DFT results

r2SCAN run on BaSnO₂ (P4mm, #99) finished: V/N = 18.6 Å3/atom
PBEsol run on TaNbO₅ (P2₁/m, #11), ε_biax = +3.6% in the (001) plane finished: V/N = 14.5 Å3/atom
PBEsol run on Sc₄GaN₅ (R-3m, #166) finished: V/N = 10.8 Å3/atom
PET-OMat-S (machine-learned potential) run on Ru₂PtNiAl₄ (R-3m, #166) finished: V/N = 13.3 Å3/atom
PBE+D3(BJ) run on LiInBr4 (P3m1) finished: V/N = 25.5 Å3/atom
rev-vdW-DF2 run on Se (Pbam) finished: V/N = 23.1 Å3/atom; vs experiment: Se (P21/c): volume 29.81 Å³/atom (299 K, diffraction)
PBE run on Hf₃Nb₄ (Fmm2, #42), -1% [010] uniaxial strain finished: V/N = 19.7 Å3/atom
PBE run on HfTiO4 (C2/m), +2% biaxial strain in the (010) plane finished: V/N = 13.4 Å3/atom
PW91 run on wurtzite indium antimonide (P6₃mc, #186) finished: V/N = 36.7 Å3/atom; vs experiment: InSb (F-43m): volume 34.12 Å³/atom (diffraction)
GFN1-xTB (tight binding) run on WTi₂SnS₈ (C2/m, #12), +2% [001] uniaxial strain finished: V/N = 18.8 Å3/atom
PBE run on MoRuN₂ (Cmc2₁, #36) finished: V/N = 10.1 Å3/atom
WC run on SnO2 (P42/nmc) finished: V/N = 11.6 Å3/atom; vs experiment: SnO2 (P42/mnm): volume 11.91 Å³/atom (diffraction)
PBE+D3(BJ) run on KAgN₂O₄ (Cm, #8) finished: V/N = 16.4 Å3/atom
LDA run on Al₅AsSb₄ (P4/mmm, #123) finished: V/N = 20.4 Å3/atom
LDA run on Al2SeS (R3m) finished: V/N = 22.3 Å3/atom
PBEsol run on MoTa₂ (P-3m1, #164) finished: V/N = 16.8 Å3/atom
PET-OMat-S (machine-learned potential) run on RbBi₂ (Fd-3m, #227), ε_biax = +2% in the (001) plane finished: V/N = 38.8 Å3/atom
PBE run on MnCrOS (Pm) finished: V/N = 14.2 Å3/atom
MACE-MPA-0 (machine-learned potential) run on Ni2TlAl (P4/mmm) finished: V/N = 14.5 Å3/atom
PBEsol run on RuFeAl₂ (P4/mmm, #123) finished: V/N = 12.4 Å3/atom
PBE run on BaSrF₄ (P4/mmm, #123) finished: V/N = 18.6 Å3/atom
LDA run on HgZnSSe (R3m), -3.6% uniaxial strain along [0001] finished: V/N = 22.3 Å3/atom
PBE run on carbon dioxide (Fd-3m, #227) finished: V/N = 10.7 Å3/atom; vs experiment: CO2 (Pa-3): volume 14.82 Å³/atom (150 K, diffraction)
PBE run on rock-salt TiN (Fm-3m) finished: V/N = 9.7 Å3/atom; vs experiment: volume 9.51 Å³/atom (diffraction)
WC run on Ge₃Sn (Fm-3m, #225) finished: V/N = 20.9 Å3/atom
LDA run on Zn₂Br₃I (P-6m2, #187) finished: V/N = 28.5 Å3/atom
SevenNet-0 (machine-learned potential) run on CoRhAl2 (P4/mmm) finished: V/N = 12.7 Å3/atom
MACE-MPA-0 (machine-learned potential) run on TiVO₄ (Cmmm, #65), -2% [010] uniaxial strain finished: V/N = 10.4 Å3/atom
PBE run on B2 WMo finished: V/N = 16.0 Å3/atom
MACE-MPA-0 (machine-learned potential) run on Au₂BiGaO₄ (P-3m1, #164) finished: V/N = 15.5 Å3/atom
PBE run on In2B2N3P (Cm) finished: V/N = 12.4 Å3/atom
SevenNet-0 (machine-learned potential) run on Pd₂Ni₆Ge₇Si (Pm, #6), ε_biax = +0.5% in the (001) plane finished: V/N = 14.2 Å3/atom